Task: estimate the PET-OMat-S (machine-learned potential) result for Zr2VRu3Si3 [Amm2] (-3% uniaxial strain along [100]).
Answer: average volume per atom 15.1 A^3/atom

Task: estimate the DFT-PBE result for LuIn3 [Pm-3m] (remark: doubtful).
Answer: ⟨v_F⟩ 7.631 10⁵ m/s

As measured, MgSiN2 (Pna21) at ambient pressure has a static permittivity of 10 (powder).
Q: What does DFT-PBE give for chalcopyrite MgSiN2 [I-42d] (at 5 GPa)?
A: The static dielectric constant is 8.7.

Q: What does r2SCAN+D3(BJ) give for LiAuCl2 [R-3m]?
A: The theoretical bandgap is 1.25 eV.

Q: What does DFT-r2SCAN give for FeGa2Te4 [P-42m] (remark: not the ground state)?
A: The density of states N(E) averaged over approximately E_F ± 0.2 eV is 0.036 states/eV per atom, the spin polarisation in the vicinity of the Fermi level is -30.90 % and the max. atomic spin moment m_s is 3.246 μ_B.

Task: estimate the DFT-PBE result for TiAl [P-6m2] (+1% biaxial strain in the (0001) plane).
Answer: relative change in the (0001) interplanar spacing -0.625 %

Task: estimate the DFT-PBEsol result for KLi6BiO6 [R-3m].
Answer: m_e* 0.49 m_e

Q: What does DFT-PBEsol give for GdAg2Si2 [I4/mmm] (remark: doubtful)?
A: The density of states N(E) averaged over approximately E_F ± 0.2 eV is 0.268 states/eV per atom and the spin polarisation in the vicinity of the Fermi level is -16.74 %.

Task: estimate the MACE-MPA-0 (machine-learned potential) result for FeLa2BiO6 [R-3].
Answer: min. optical phonon freq. at Γ (imag. as negative) 83.19 cm^-1

Q: What does PET-OMAD-S+D3(BJ) (machine-learned potential) give for AsPTe3 [C2/m]?
A: The average volume per atom is 24.5 A^3/atom.

Task: estimate the MEAM (force field) result for MnFe [Pm-3m].
Answer: arithmetic mean of the Voigt and Reuss shear moduli 73.11 GPa, E_VRH 189.5 GPa, C11 210.1 GPa, C12 127.4 GPa, C44 107.0 GPa and Hill-averaged Poisson ratio 0.296

Q: What does DFT-PBEsol give for TaNbCN [P3m1]?
A: The average volume per atom is 11.1 A^3/atom.